crystal; space group; case; theory; remark; result; expt.
YOI; P4/nmm, no. 129; with the lattice vectors of BiOI; PBE+D3(BJ); without LO-TO splitting; top zone-centre optical mode 477 1/cm; -
TiSiO4; I41md, no. 109; -; PBEsol; -; mh* (harmonic average over directions) 1.531 m_e; -
ordered Hf0.25Zr0.75O2; Amm2, no. 38; +0.75% (001) biaxial strain; PBE; doubtful; mh* (harmonic average over directions) 1.536 m_e; -
GeSi5N8; R-3m; -; PBE; -; "a-axis length 5.575 Å; c 13.72 Å; theoretical density 4.385 g/cm³; average nearest-neighbor distance 1.833 Å"; -
ordered W0.5Mo0.5Al5; P312, no. 149; -; PBE; -; density of states within about 0.4 eV of the Fermi energy 0.191 states/eV per atom; -
ordered Zr0.25Ti0.75O2; C222, no. 21; -; LDA; -; CBM effective mass 0.60 m_e; -
Ru3Mo; Pmmm, no. 47; -; PBEsol; -; mean atomic volume 13.8 Å3/atom; -
ordered In0.5Ga0.5S0.5Se0.5; -; free-standing 2D crystal, both in-plane lattice constants changed by -1.5%; LDA; -; "elastic strain energy 4.551 meV atom⁻¹; avg. in-plane σ2D (tension > 0) -1.472 N/m"; -
GeSSe; P3m1; -; rev-vdW-DF2; -; elastic tensor component C44 10.32 GPa; -
KLaHfZrO6; I-4, no. 82; -; PBE; -; mean atomic volume 14.0 Å3/atom; -
TaNbMo2P4; Amm2; -; r2SCAN; -; density of states within about 0.2 eV of the Fermi energy 0.453 states/eV per atom; -
dhcp Pd; -; -; PBE; -; mean atomic volume 15.3 Å3/atom; Pd (Fm-3m): volume 14.75 Å³/atom (diffraction)